{"formula": "B2 TiFe", "xc": "r²SCAN+D4", "cell parameter a [Å]": 2.933, "expt.": "a = 2.979 Å"}
{"formula": "rock-salt RbCl", "sg": "Fm3̄m", "xc": "r²SCAN+rVV10", "cell parameter a [Å]": 6.547, "expt.": "a = 6.53 Å (NaCl type)"}
{"formula": "Ag₂PdO₂", "sg": "Immm", "xc": "r²SCAN", "cell parameter a [Å]": 3.012, "lattice parameter b [Å]": 4.552, "unit-cell edge length c [Å]": 9.948, "expt.": "a = 3.008, b = 4.555, c = 9.898 Å (diffraction, on the paper's own axes)"}
{"formula": "LuFe₂O₄", "sg": "R3̄m", "xc": "revPBE+D3", "remark": "D3 may have made this false", "cell parameter a [Å]": 3.419, "unit-cell edge length c [Å]": 25.197, "expt.": "a = 3.441, c = 25.239 Å (polycrystal, laboratory XRD)"}
{"formula": "spinel MnV₂O₄", "xc": "r²SCAN", "cell parameter a [Å]": 8.469, "expt.": "a = 8.52 Å (cubic spinel, 298 K)"}
{"formula": "LaCuOTe", "sg": "P4/nmm", "xc": "LDA", "cell parameter a [Å]": 4.099, "unit-cell edge length c [Å]": 9.057, "expt.": "a = 4.181, c = 9.344 Å"}
{"formula": "SrMg₃SiN₄", "sg": "I4₁/a", "xc": "GGA-PBE", "cell parameter a [Å]": 11.619, "unit-cell edge length c [Å]": 13.639, "expt.": "a = 11.495, c = 13.512 Å (293 K, diffraction)"}
{"formula": "TaCl3", "sg": "C2/m", "xc": "MS2", "cell parameter a [Å]": 6.191, "lattice parameter b [Å]": 9.818, "unit-cell edge length c [Å]": 6.803, "β [degrees]": 104.97}